Calculated properties

At the WC level, HfPdAl (F-43m) (on the lattice of HfAuAl) shows a DOS within ~0.2 eV of EF of 1.779 states/eV per atom and an average Fermi velocity of 1.523 10⁵ m/s. According to r2SCAN, MgHf2O5 (Cmcm) (remark: doubtful) has a directional harmonic mean hole mass ⟨1/mh*⟩⁻¹ of 1.049 mₑ. At the WC level, rhombohedral Sb (R-3m) (+2.25% shear strain between [0001] and [1-100]) (remark: doubtful: the k-mesh, or the interpolation on it, may be too coarse) shows a DOS within ~0.2 eV of EF of 0.091 states/eV per atom. According to PBE, Ge2Bi2Te5 (R3m) (remark: doubtful: it includes the strain energy of another functional's geometry) has a formation energy of -0.15 eV per atom. In the lab, Ge2Bi2Te5 (P-3m1) shows a formation enthalpy of -210 kJ/mol (powder, 298 K, EMF of concentration cells). At the PBEsol level, Ca2NbSnO6 (P4/mmm) shows a formation energy of -2.49 eV per atom. At the LDA level, LiNbO3-type ZnGeO3 (+2% biaxial strain in the (10-10) plane) shows an electron effective mass of 0.22 mₑ. According to PBE+U, Cd2SeSO8 (Amm2) has an electron effective mass of 0.42 mₑ. According to MACE-MPA-0 (machine-learned potential), MoSiC2 (P-4m2) has an average volume per atom of 11.6 Å^3/atom. At the r2SCAN+rVV10 level, HfN (F-43m) shows a theoretical energy band gap of 0.00 eV. In the lab, HfN (Fm-3m) shows a band gap of 0 eV (a metal, no gap). According to HSE06@PBE, Na2PdC2 (P-3m1) has a theoretical energy band gap of 1.66 eV. When it is measured, the smallest direct gap is 2.09 eV (powder, diffuse reflectance). According to PBE, Ta4WTi2C7 (Cm) (-2.4% biaxial strain in the (001) plane, other dimensions held) has a strain-induced change in total energy of 30.75 meV per atom and an avg. in-plane stress (+ = tension) of -19.86 GPa. At the MEAM (force field) level, MnFe3 (P4/mmm) (+1% biaxial strain in the (110) plane) shows an average volume per atom of 12.0 Å^3/atom.